r²SCAN run on orthorhombic Co2C (dicobalt carbide) (Pnnm), +2.4% [100] uniaxial strain, lateral dimensions fixed finished: mean distance to the nearest neighbour = 1.889 Å, shortest distance from C to its first shell of neighbours = 1.889 Å, longest distance from C to its first shell of neighbours = 1.902 Å
HSE12s run on Zr3N (P6322) finished: computed band gap = 0.0 eV
HSE run on trigonal AlSnTe3 (P-31m), biaxial ε∥ = +2%, (0001) plane finished: computed smallest direct gap = 1.200 eV
r²SCAN run on orthorhombic Zr2Zn3Ge (Pmm2) finished: lattice constant a = 3.280 Å, lattice constant b = 4.240 Å, lattice constant c = 7.325 Å, density = 7.356 g/cm³, mean distance to the nearest neighbour = 2.589 Å
r²SCAN run on tetragonal Ti4IrZn (P4/mmm) (remark: without LO-TO splitting) finished: highest zone-center phonon = 338 cm⁻¹
r²SCAN run on rhombohedral NaYS2 (sodium yttrium sulfide) (R-3m) finished: volume = 23 Å³ per atom; vs experiment: volume 22.49 Å³/atom (302 K, diffraction)
r²SCAN run on trigonal ZrTaN2 (P-3m1) finished: density of states within about 0.2 eV of the Fermi level = 0.387 states/eV per atom, mean Fermi velocity = 5.148 10⁵ m/s
r²SCAN run on tetragonal Al2SnSe (I-42d), biaxial ε∥ = +1%, (110) plane (remark: without LO-TO splitting) finished: highest zone-center phonon = 344 cm⁻¹
HSE run on orthorhombic TaMo5 (Cmmm), biaxial ε∥ = +2%, (001) plane finished: lowest optical phonon at the zone centre (negative if imaginary) = 153.4 cm⁻¹
DFT-LDA run on tetrataenite (NiFe), ε_[100] = -3%, uniaxial finished: volume = 10 Å³ per atom; vs experiment: unstrained NiFe (P4/mmm): volume 11.49 Å³/atom (diffraction)
HISS run on triclinic Au2In7Sn (P1) finished: volume = 25 Å³ per atom
rVV10 run on α-arsenic telluride (C2/m) finished: volume = 30 Å³ per atom; vs experiment: volume 28.35 Å³/atom (300 K, diffraction)